| compound | symmetry | system | lab value | method | result |
|---|---|---|---|---|---|
| IrMoO5 (iridium molybdenum oxide) | Amm2, No. 38 | at 8 GPa | - | DFT (r2SCAN) | lattice constant a 3.728 Å; lattice constant b 3.874 Å; lattice constant c 12.22 Å; density 6.927 g/cm³; mean distance to the nearest neighbour 1.866 Å; shortest distance from O to its first shell of neighbours 1.757 Å |
| face-centered cubic Ar | - | +1.6% biaxial strain in the (111) plane | unstrained Ar (fcc, Fm-3m): a = 5.316 Å (below -189.35 C); unstrained Ar (solid, Fm-3m): density = 1.622 g/cm³ (solid at melting point) | HSE06+D3 | lattice constant a 5.589 Å; density 1.520 g/cm³; mean distance to the nearest neighbour 3.924 Å; shortest distance from Ar to its first shell of neighbours 3.924 Å; longest distance from Ar to its first shell of neighbours 3.981 Å; strain normal to the (111) plane -0.588 % |
| Cl1 H1 Mg1 | P63/mmc, No. 194 | +0.75% biaxial strain in the (11-20) plane | - | DFT (r2SCAN) | lattice constant a 4.390 Å; lattice constant c 7.140 Å; density 1.707 g/cm³; mean distance to the nearest neighbour 2.030 Å; shortest distance from H to its first shell of neighbours 1.785 Å; longest distance from H to its first shell of neighbours 1.785 Å |
| Ni-Au-Ag-In compound NiAuAgIn | I-4m2, No. 119 | at 6 GPa | - | DFT (PBEsol) | lattice constant a 4.486 Å; lattice constant c 6.114 Å; density 12.91 g/cm³; mean distance to the nearest neighbour 2.714 Å; mean distance from the Ni site to its 14 nearest neighbours 2.894 Å |
| Mg4Sn3S7 (magnesium tin sulfide) | Imm2, No. 44 | at 0.5 GPa | - | hybrid DFT (HSE06) | lattice constant a 3.794 Å; lattice constant b 5.534 Å; lattice constant c 27.66 Å; density 3.876 g/cm³; mean distance to the nearest neighbour 2.624 Å; shortest distance from Mg to its first shell of neighbours 2.533 Å |
| VNi2Si3 (vanadium nickel silicide) | R3m, No. 160 | - | - | DFT (r2SCAN) | lattice constant a 3.765 Å; lattice constant c 19.33 Å; density 5.304 g/cm³; mean distance to the nearest neighbour 2.321 Å |
| In7Te10 (indium telluride) | R32, No. 155 | +1.5% biaxial strain in the (0001) plane | unstrained In7Te10 (R32): a = 14.873, c = 18.91 Å (diffraction) | DFT (r2SCAN) | lattice constant a 15.50 Å; lattice constant c 19.10 Å; density 5.216 g/cm³; mean distance to the nearest neighbour 2.793 Å; shortest distance from Te to its first shell of neighbours 2.743 Å; longest distance from Te to its first shell of neighbours 2.877 Å |
| Cd1 Hg1 S1 Te1 | R3m, No. 160 | - | - | DFT (r2SCAN) | lattice constant a 4.423 Å; lattice constant c 21.63 Å; density 6.426 g/cm³; mean distance to the nearest neighbour 2.626 Å; shortest distance from Hg to its first shell of neighbours 2.660 Å; longest distance from Hg to its first shell of neighbours 2.822 Å |
| Ti6CrSb2 (titanium chromium antimonide) | Amm2, No. 38 | - | - | DFT (PBEsol) | lattice constant a 3.377 Å; lattice constant b 12.60 Å; lattice constant c 7.257 Å; density 6.267 g/cm³; mean distance to the nearest neighbour 2.635 Å; shortest distance from Sb to its first shell of neighbours 2.819 Å |
| RuO2 (ruthenium oxide) | C2/m, No. 12 | -0.5% biaxial strain in the (001) plane | unstrained RuO2 (tetragonal, P42/mnm): density = 7200 kg/m³ | DFT (r2SCAN) | lattice constant a 13.88 Å; lattice constant b 3.083 Å; lattice constant c 4.685 Å; density 6.629 g/cm³; mean distance to the nearest neighbour 1.938 Å; shortest distance from O to its first shell of neighbours 1.910 Å |
| Al1 Cu3 Ga1 Hf2 Ni1 | P3m1, No. 156 | at 7.5 GPa | - | DFT (r2SCAN) | lattice constant a 4.079 Å; lattice constant c 15.57 Å; density 10.41 g/cm³; mean distance to the nearest neighbour 2.480 Å; shortest distance from Hf to its first shell of neighbours 2.559 Å; longest distance from Hf to its first shell of neighbours 3.121 Å |
| C6H11NO2 | P-1, No. 2 | - | a = 5.123, b = 6.374, c = 10.931 Å (293 K, X-ray diffraction, on the paper's own axes) | r2SCAN+D3(BJ) | lattice constant a 5.040 Å; lattice constant b 6.319 Å; lattice constant c 10.82 Å; density 1.421 g/cm³; mean distance to the nearest neighbour 1.106 Å; shortest distance from O to its first shell of neighbours 1.256 Å |